Computed values

Within PET-OMat-S (machine-learned potential), Tl3AsS3 in R3m, #160 is found to have a volume of 29.2 Å³ per atom. Experimentally, it has a volume of 26.41 Å³/atom (diffraction).
Mn2AuAl in P4/mmm was studied in MACE-MPA-0 (machine-learned potential), where its heat of formation equals -0.09 eV/atom.
Within rev-vdW-DF2, Hg2SeTe in P-4m2, #115 (remark: without LO-TO splitting) is found to have a highest optical phonon frequency at Γ of 142 cm⁻¹.
Ga5N2P2As in Cm, #8 was studied in MACE-MPA-0 (machine-learned potential), where its K_0 equals 68 GPa.
CaHg2Bi2 in P-3m1, #164 was studied in PET-OMAD-S (machine-learned potential), where its volume equals 29.5 Å³ per atom.
Within CHGNet 0.3.0 (machine-learned potential), cubic perovskite lead titanium oxide (remark: without LO-TO splitting) is found to have a highest optical phonon frequency at Γ of 392 cm⁻¹. In experiments on PbTiO3 (tetragonal, P4mm), the highest zone-centre phonon is 794 cm⁻¹ (single crystal, A1(LO3) mode, Raman).
LiCoP2O7 in P1, #1 was studied in PBE+U, where its heat of formation equals -2.37 eV/atom.
B2 MgAg in Pm-3m (at 12 GPa) was studied in PBEsol, where its DOS near E_F (about ±0.2 eV) equals 0.262 states/eV per atom, its average v_F equals 13.14 10⁵ m/s and its T_m equals 1714 K. Experiment gives MgAg (Pm-3m) at ambient pressure a melting point of 1094 K.